Computed values

DFT-PBEsol predicts that a sheet of WTe2 has a calculated band gap of 1.18 eV.
DFT-PBEsol predicts that Ga$_2$Al$_3$P$_2$As$_3$ in No. 160 (+3% axial strain in the [1-100] direction) has a m$_h$* (harmonic average over directions) of 0.207 m₀, an energy difference ΔE with respect to the unstrained lattice of 6.857 meV per atom and a σ (uniaxial, tension positive) of 3.427 GPa.
DFT-PBE gives ZrGeO4 in Cmmm a frequency of the lowest Γ-point optical mode (negative values denote imaginary frequencies) of 131.9 cm-1.
DFT (r2SCAN) predicts that Mn2SSe in P-6m2 (at 15 GPa) (remark: doubtful: the result may owe much to the strain of another method's geometry) has a calculated band gap of 0.00 eV.
vdW-DF2 predicts that Ta$_3$W$_3$C$_5$ in No. 8 (remark: doubtful: it includes the strain energy of another functional's geometry) has a heat of formation of -0.19 eV per atom.
As measured, unstrained MoIr (Pmma) has a band gap of 0 eV (a metal, no gap). r2SCAN+rVV10 gives B19 MoIr in No. 51 (+2% axial strain in the [010] direction) a calculated band gap of 0.00 eV.
DFT-PBEsol predicts that PbHgS$_2$ in No. 166 has a heat of formation of -0.30 eV per atom.
PBE+D3 gives Li$_7$Au$_2$N$_3$ in No. 166 a calculated band gap of 0.22 eV.
In the lab, Ca2SnO4 (Pbam) shows a volume of 13.02 Å³/atom (diffraction). MACE-MPA-0 (machine-learned potential) gives Ca2SnO4 in Pbam a volume of 13.5 Å³ per atom.
WC predicts that Ba2O6RuSn in #123 has a magnetic moment per atom of 0.21 μB/atom.
GFN1-xTB (tight binding) gives Si2CGe in Pmn21 (+1.5% biaxial strain in the (001) plane) a volume of 16.4 Å³ per atom.
DFT (r2SCAN) predicts that Cu3AgI4 in P-43m has a calculated E$_g$^dir of 1.559 eV.